Calculated properties

Within DFT-PBEsol, CoSr₂BaSi₂O₈ [P-3m1] is found to have a volume of 12.9 Å³ per atom.

Within r2SCAN+SOC, VAu₃S₃Se [R3m] is found to have a volume of 25.1 Å³ per atom.

Within DFT-HSE06, CaCdSi [P4/nmm] is found to have a volume of 23.4 Å³ per atom.

red zinc diphosphide (-2.25% uniaxial strain along [001]) was studied in DFT-r2SCAN, where its volume equals 19.5 Å³ per atom. When unstrained ZnP2 (P43212) is measured, the volume is 19.82 Å³/atom (diffraction).

AlInZnSeTe₃ [P1] was studied in vdW-DF2, where its volume equals 34.2 Å³ per atom.

Within DFT-PBEsol, Au₃Sc₂Y [P4/mmm] is found to have a volume of 20.0 Å³ per atom.

Within DFT-r2SCAN, Pd₃Se₂ [R32] is found to have a volume of 18.9 Å³ per atom.

tribarium diantimonide (Ba₃Sb₂) [P-3m1] was studied in DFT-r2SCAN, where its volume equals 44.9 Å³ per atom.